Calculated properties

Within r2SCAN, AlNb3O6 (space group P6_322) (remark: without LO-TO splitting) is found to have an ω_max(Γ) of 744 cm-1. Within HSEsol, La2YTa2SbO12 (space group C2/c) (remark: without LO-TO splitting) is found to have an ω_max(Γ) of 830 cm-1. Within r2SCANh, MgZn3Si3As6S (space group R3) (remark: without LO-TO splitting) is found to have an ω_max(Γ) of 409 cm-1. Within r2SCAN+rVV10, WMoS8 (space group P1) (remark: without LO-TO splitting) is found to have an ω_max(Γ) of 478 cm-1. SrMn(CO3)2 (space group P-1) was studied in r2SCAN+U (remark: without LO-TO splitting), where its ω_max(Γ) equals 1536 cm-1. monoclinic GaAlO3 (space group C2/m) was studied in HSE06 (remark: without LO-TO splitting), where its ω_max(Γ) equals 806 cm-1. lithium iodide (space group I4/mmm) was studied in r2SCAN+D4 (remark: without LO-TO splitting), where its ω_max(Γ) equals 411 cm-1. Experiment gives LiI (Fm-3m) a highest zone-centre phonon of 144 cm⁻¹ (film, far-infrared transmission). TiGeWO6 (space group P1) was studied in r2SCANh (remark: without LO-TO splitting), where its ω_max(Γ) equals 961 cm-1. lutetium orthoborate (space group P6_3/m) was studied in PBE0 (remark: without LO-TO splitting), where its ω_max(Γ) equals 1399 cm-1. Tl4SiS4 (space group Cc) was studied in HSEsol (remark: without LO-TO splitting), where its ω_max(Γ) equals 522 cm-1. Mg2W3O8 (space group P6_3mc) was studied in r2SCAN (remark: without LO-TO splitting), where its ω_max(Γ) equals 843 cm-1. NaCd2AlTe4 (space group Pmn21) was studied in r2SCAN+rVV10 (remark: without LO-TO splitting), where its ω_max(Γ) equals 323 cm-1. Pb4La4Ti7O24 (space group Cmce) was studied in r2SCANh (remark: without LO-TO splitting), where its ω_max(Γ) equals 907 cm-1. Within r2SCAN, Hf2TiSiO8 (space group I-4) (remark: without LO-TO splitting) is found to have an ω_max(Γ) of 870 cm-1. Within r2SCAN+U, Al2WO6 (space group P4_2/mnm) (remark: without LO-TO splitting) is found to have an ω_max(Γ) of 906 cm-1. Within r2SCAN+U, TaVO4 (space group I4_1md) (remark: without LO-TO splitting) is found to have an ω_max(Γ) of 853 cm-1.